First-principles data

| Formula | Symmetry | Case | Method | Remark | Result | expt. |
|---|---|---|---|---|---|---|
| Mn4NiAl5 | P4/mmm, #123 | - | PBEsol | - | density of states within about 0.2 eV of the Fermi level 0.505 states/eV per atom; spin polarisation near the Fermi level -32.53 %; largest spin moment on one atom 2.222 μB | - |
| CHN5O3 | Cc, #9 | -0.8% uniaxial deformation along [001] | rVV10 | - | volume 11 Å³/atom | unstrained CHN5O3 (Cc): volume 11.22 Å³/atom (173 K, diffraction) |
| Mg2AsN3 | Cmc21, #36 | sheared by +2.25% between the [100] and [001] axes | HSE06 | - | mean distance to the nearest neighbour 1.872 Å; shortest distance from As to its first shell of neighbours 1.754 Å; longest distance from As to its first shell of neighbours 1.851 Å | - |
| Mg2MnSe3 | Imm2, #44 | pressure: 4 GPa | PBEsol | - | largest spin moment on one atom 4.191 μB; magnetocrystalline anisotropy (positive for an easy axis) -0.014 meV/atom; magnetocrystalline anisotropy per volume (positive for an easy axis) -0.097 MJ/m³; orbital moment of the most magnetic element 0.011 μB | - |
| RuAu6Al | P4/mmm | - | MACE-MPA-0 (machine-learned potential) | doubtful: it relaxed to a cell whose proportions differ from the given one's by over 8% | volume 17 Å³/atom | - |
| Mn5Fe | Cmmm, #65 | - | HSE06 | - | calculated band gap 0.0 eV | - |
| NiAg2Cu2Ir2 | P1, #1 | P1-ordered, unlike-pair fraction 46% | r²SCAN | - | volume 14 Å³/atom | - |
| Ta5Hf4Ni | P4/mmm | - | PET-OMat-S (machine-learned potential) | - | volume 19 Å³/atom | - |
| Au2ZnGa3 | Pn-3m, #224 | - | r²SCAN | - | volume 19 Å³/atom | - |
| Fe2Rh5Pt | I4/mmm, #139 | - | PET-OMat-S (machine-learned potential) | - | elastic constant C44 146.7 GPa; Poisson's ratio (Hill average) 0.099; longitudinal speed of sound in a polycrystal 4.394 km/s; transverse speed of sound in a polycrystal 2.931 km/s; elastic Debye temperature 396.8 K | - |
| paramontroseite VO2 | Pnma | - | r²SCAN | - | lattice constant a 9.286 Å; lattice constant b 2.835 Å; lattice constant c 4.807 Å; density 4.353 g/cm³; mean distance to the nearest neighbour 1.845 Å; shortest distance from O to its first shell of neighbours 1.835 Å | a = 9.446 Å (quoted from Muller and Joubert, on the paper's own axes), density 4 g/cm³ (paramontroseite, orthorhombic) |
| Cs2NaSbO4 | I-4 | at 1 GPa | HSE06 | - | lattice constant a 6.433 Å; lattice constant c 8.277 Å; density 4.601 g/cm³; mean distance to the nearest neighbour 2.234 Å; shortest distance from O to its first shell of neighbours 1.885 Å; longest distance from O to its first shell of neighbours 1.885 Å | - |